Computed values

[rigid-ion Morse (force field)] B1 strontia, -1% biaxial strain in the (001) plane: volume = 17 A^3/atom; vs experiment: unstrained SrO (Fm-3m): volume 17.19 Å³/atom (298 K, diffraction)
[GGA-PBEsol] LuCdGe (P6₃mc, no. 186): volume = 20 A^3/atom
[PET-OMAD-S (machine-learned potential)] CuAl (P3m1, no. 156): volume = 13 A^3/atom; vs experiment: CuAl (C2/m): volume 14.03 Å³/atom (diffraction)
[PET-OMAD-S (machine-learned potential)] B1 lithium fluoride, +1.5% uniaxial strain along [001]: volume = 8 A^3/atom; vs experiment: unstrained LiF (Fm-3m): volume 8.17 Å³/atom (diffraction)
[EAM (force field)] face-centered cubic palladium, at 2 GPa: volume = 15 A^3/atom; vs experiment: Pd (Fm-3m) at ambient pressure: volume 14.75 Å³/atom (diffraction)
[MACE-MPA-0+D3(BJ) (machine-learned potential)] GaBNP (P3m1): volume = 12 A^3/atom
[EAM (force field)] AgCuAl (P3m1): volume = 15 A^3/atom
[PET-OMAD-S (machine-learned potential)] zinc-blende gallium antimonide (F-43m, no. 216): volume = 29 A^3/atom